Calculated properties

GeLa<sub>12</sub>Si<sub>5</sub> (space group Immm, no. 71) | r2SCAN | electron occupation of the 5d subshell per lanthanum atom: 2.2 | occupied La 5d band centre relative to E<sub>F</sub>: -1.46 eV | electron occupation of the 4f subshell per lanthanum atom: 0.1 | occupied La 4f band centre relative to E<sub>F</sub>: -1.20 eV | electron occupation of the 4s subshell per germanium atom: 1.5 | occupied Ge 4s band centre relative to E<sub>F</sub>: -7.81 eV
SrCr6S8 (space group R-3) | r2SCAN | rigidity modulus: 33.0 GPa | modulus of elasticity: 83.0 GPa | Poisson's ratio ν: 0.26 | theoretical density: 3.85 g/cc | K: 54.9 GPa | elastic anisotropy index Aᵁ: 0.51
CuLa<sub>2</sub>Rh<sub>3</sub> (space group R-3m, no. 166) | r2SCAN (remark: metallic, and in good metals electrons carry most of the heat) | Pugh ratio (K/G): 3.87 | speed of sound (longitudinal): 4.20 km/s | shear wave velocity: 1.84 km/s | mean sound speed: 2.08 km/s | Debye temp.: 235 K | theoretical minimum κ<sub>L</sub>: 0.63 W m-1 K-1
B<sub>4</sub>Rh<sub>4</sub>Y (space group P4<sub>2</sub>/nmc, no. 137) | r2SCAN | electron occupation of the 4d subshell per yttrium atom: 1.9 | occupied Y 4d band centre relative to E<sub>F</sub>: -3.54 eV | electron occupation of the 4d subshell per rhodium atom: 8.1 | occupied Rh 4d band centre relative to E<sub>F</sub>: -3.58 eV | electron occupation of the 2p subshell per boron atom: 2.4 | occupied B 2p band centre relative to E<sub>F</sub>: -4.75 eV
O<sub>6</sub>SnSr<sub>2</sub>Zr (space group Fm-3m, no. 225) | r2SCAN | rigidity modulus: 97.4 GPa | modulus of elasticity: 245 GPa | Poisson's ratio ν: 0.26 | theoretical density: 5.79 g/cc | K: 168 GPa | elastic anisotropy index Aᵁ: 0.15
Ag<sub>4</sub>Bi<sub>3</sub>SnSr<sub>2</sub> (space group P-4m2, no. 115) | r²SCAN+rVV10 | ε″ (interband, 3 eV): 15 | ε″ (interband, 5 eV): 5.7
Ag<sub>2</sub>CdF<sub>6</sub>Pd (space group C2/m, no. 12) | r2SCAN | formation enthalpy: -1.6 eV atom⁻¹
Ag<sub>2</sub>AuPd (space group F-43m, no. 216), 197Au Mössbauer spectrum | r2SCAN | Au quadrupole splitting: 0.00 mm/s
Ag<sub>2</sub>La<sub>2</sub>O<sub>2</sub>STe (space group P4mm, no. 99) | r2SCAN | electron occupation of the 3p subshell per sulfur atom: 4.9 | centroid of the occupied S 3p PDOS (E<sub>VBM</sub> = 0): -2.93 eV
In<sub>2</sub>MgSr<sub>3</sub> (space group Cmmm, no. 65) | r2SCAN | D(E<sub>F</sub>): 0.64 per eV per atom
Al<sub>3</sub>Er<sub>2</sub>Ge<sub>4</sub> (space group Cmce, no. 64) | r2SCAN | electron occupation of the 4p subshell per germanium atom: 3.0 | occupied Ge 4p band centre relative to E<sub>F</sub>: -3.63 eV
Ca<sub>2</sub>GaSbSe<sub>5</sub> (space group Cmc2<sub>1</sub>, no. 36) | r²SCAN+rVV10 | magnitude of C<sub>Q</sub>(Sb): 96.6 MHz | highest Sb NQR frequency: 28.6 MHz
C<sub>5</sub>H<sub>13</sub>NO<sub>7</sub> (space group P2<sub>1</sub>, no. 4) | r²SCAN+rVV10 | cell volume per atom: 8 Å³ per atom [experiment: volume = 8.33 Å³/atom (120 K, diffraction)]
Na2TlAsBr6 (space group R3, no. 146) | r²SCAN+rVV10 | m<sub>n</sub>* parallel to the (001) plane: 1.4 m_e | effective electron mass in the c direction: 1.2 m_e
BiCr<sub>4</sub>Cu<sub>3</sub>O<sub>12</sub> (space group Im-3, no. 204) | r2SCAN | Curie transition temperature: 439 K | T<sub>MFA</sub>: 539 K | Θ<sub>CW</sub>: 539 K | spin-wave bandwidth: 241 meV [experiment: BiCr4Cu3O12 (quadruple perovskite): Curie temperature = 190 K (approximate, coincides with charge disproportionation)]
Cd3(BO3)(PO4) (space group Pna21) | r²SCAN shifted to the HSE06 gap | n(0): 1.77 | high-frequency dielectric constant ε<sub>∞</sub>: 3.13 | n at 589 nm: 1.79 | optical birefringence (λ → ∞): 0.039 | birefringence Δn at 589 nm: 0.043 | reciprocal dispersive power: 48